DFT results

rev-vdW-DF2 predicts that P substituting for Se in WTiSe2Te2 (space group P-6m2) (12.5% P) has a D(E) averaged from about 0.4 eV below to about 0.4 eV above EF of 0.638 states/eV per atom.
DFT-PBE predicts that a nanosheet of Mo₃ReS₈ has a WF of 4.37 eV.
DFT (LDA) gives a neutral Ni vacancy in delta-Al3Ni2 (space group P-3m1) (30-atom cell, Al-rich) (remark: doubtful: it includes the strain energy of another functional's geometry) a ΔEf of 0.61 eV.
Measurements on AlAs (zincblende, F-43m) find an electron affinity of 3.5 eV (298 K). HSE03 gives the (10-10) surface of wurtzite AlAs (space group P63mc) (7.0 Å film) a conduction band minimum below the vacuum level of 3.60 eV.
In the lab, Cd0.5Zn0.5S0.5Se0.5 (wurtzite, P63mc) shows a band gap of 2.45 eV (film, 300 K, optical transmission). DFT-PBE gives a silver-for-zinc substitution in CdZnSSe (space group #160) (1/7 substitution) a theoretical largest gap near EF of 0.753 eV and a theoretical occupied-unoccupied gap of 0.000 eV.
When PtSi (Pnma) is measured, the work function is 5.4 eV (approximate mid-value of reported values). DFT (LDA) predicts that the orthorhombic PtSi (010) surface (space group #62) (7.2-Å-thick slab) has a WF of 5.03 eV.
PW91 gives a neutral vacant bismuth site (site 2 of 2) in a sheet of Bi₂InSbTe₆ (calculated in a cell of 20 atoms) (remark: doubtful: the moment doesn't fit the electron count, so bands are partly filled on this k-mesh) a theoretical largest gap near EF of 0.671 eV and a theoretical occupied-unoccupied gap of 0.000 eV.
rigid-ion Morse (force field) predicts that CoSnO₃ (space group #161) (remark: not the ground state) has an elastic tensor component C44 of 99.44 GPa, a maximum zone-centre vibrational frequency of the computational cell of 789.9 cm^-1, a Voigt-Reuss-Hill Poisson ratio ν_VRH of 0.268, a longitudinal wave velocity of the polycrystalline aggregate of 6.728 km s⁻¹, a transverse acoustic velocity vT in polycrystalline form of 3.787 km s⁻¹ and an elastic Debye temperature θD of 560.0 K.